{"formula": "SnNb2O6", "sg": "C2/c", "case": "gap: HSE06", "xc": "the Bethe-Salpeter equation (on r2SCAN's bands, from HSE06's gap)", "photon energy of the first bright exciton (counted from HSE06's gap) [eV]": 2.40}
{"formula": "Pd5HfSi", "sg": "P4/mmm", "xc": "RPBE", "adsorption energy of OH by RPBE [eV]": -0.96, "adsorption energy of H less that of OH by RPBE [eV]": 0.64}
{"formula": "PdTbAs", "sg": "Pnma", "xc": "r2SCAN meta-GGA", "energy of formation [eV per atom]": -1.33}
{"formula": "NaMo6Se8", "sg": "R-3", "case": "neutral Se vacancy", "xc": "r2SCAN meta-GGA", "change of the net moment by a vacancy [μB]": 0.00}
{"formula": "Y2O4", "sg": "C2/m", "xc": "an estimate of Ce³⁺'s light (PBEsol ΔSCF and a learned potential's force constants, scaled to measurement)", "estimated energy of Ce³⁺'s 5d-4f emission [eV]": 2.59}
{"formula": "Be15Ni8Hf6 (110) surface", "sg": "Fm-3m", "case": "no spin", "xc": "r2SCAN meta-GGA", "surface energy [J/m²]": 2.48}
{"formula": "GaZnAgS3 (010) surface", "sg": "Cm", "xc": "r2SCAN meta-GGA", "ionization potential [eV]": 6.12}
{"formula": "BaMn2O4", "sg": "P21/m", "xc": "r2SCAN meta-GGA", "shear modulus [GPa]": 40, "Young's modulus [GPa]": 105}